DFT results

1. KLaTi2O6 (space group P4/mmm), P4/mmm order with 33% unlike pairs: BLYP volume 12.6 Å³ per atom
2. tetragonal Sn$_{2}$AlTaO$_{6}$ (space group P4/mmm): DFT (PBEsol) volume 12.0 Å³ per atom
3. monoclinic ordered Sc$_{0.8}$In$_{0.2}$N (space group C2/m), (001)-plane biaxial strain: -0.8%: PET-MAD-S 1.6 (machine-learned potential) volume 11.4 Å³ per atom
4. Ba2SrTi3O9 (space group Pm), -1.2% biaxial strain in the (001) plane: rigid-ion Morse (force field) (remark: doubtful) volume 12.4 Å³ per atom
5. Hf2Ni2GeSi3 (space group Pm), -2% uniaxial strain along [100]: DFT (PBE) volume 16.3 Å³ per atom
6. RbLaTiO4 (space group I4mm): MACE-MPA-0 (machine-learned potential) volume 17.0 Å³ per atom
7. hexagonal CeIr$_{3}$B$_{2}$ (space group P6/mmm): MACE-MPA-0 (machine-learned potential) volume 13.7 Å³ per atom [experiment: volume = 13.48 Å³/atom (diffraction)]
8. orthorhombic La$_{2}$FeNiGa$_{4}$ (space group Amm2), (001)-plane biaxial strain: +2.4%: PET-OMat-S (machine-learned potential) volume 20.9 Å³ per atom
9. orthorhombic WV$_{3}$O$_{8}$ (space group Pmmm): PET-OMat-S (machine-learned potential) (remark: doubtful: it relaxed to a cell whose proportions differ from the given one's by over 8%) volume 10.9 Å³ per atom
10. trigonal W$_{2}$Mo$_{2}$S$_{3}$Se$_{5}$ (space group P3m1): GFN1-xTB (tight binding) volume 18.4 Å³ per atom
11. monoclinic ordered SnS$_{1.25}$Se$_{0.75}$ (space group Cm): DFT (PBE) volume 26.0 Å³ per atom
12. defect chalcopyrite ZnGa2S4 (space group I-4), +2% biaxial strain in the (001) plane: PET-OMAD-S+D3(BJ) (machine-learned potential) volume 19.9 Å³ per atom
13. InPO4 (space group Cmmm): r2SCAN meta-GGA volume 10.0 Å³ per atom [experiment: InPO4 (Cmcm): volume = 11.75 Å³/atom (diffraction)]
14. hexagonal dialuminum triselenide (space group P6$_{1}$): DFT (PBEsol) volume 24.2 Å³ per atom [experiment: Al2Se3 (Cc): volume = 24.63 Å³/atom (diffraction)]
15. monoclinic Fe$_{3}$Pt$_{2}$Ni$_{5}$ (space group C2/m), (001)-plane biaxial strain: +4.5%: PET-OMat-S (machine-learned potential) volume 12.5 Å³ per atom
16. monoclinic Y$_{2}$Bi$_{2}$Se$_{3}$Te$_{3}$ (space group Cm), (100)-plane biaxial strain: -4.5%: PBE+D3(BJ) volume 28.7 Å³ per atom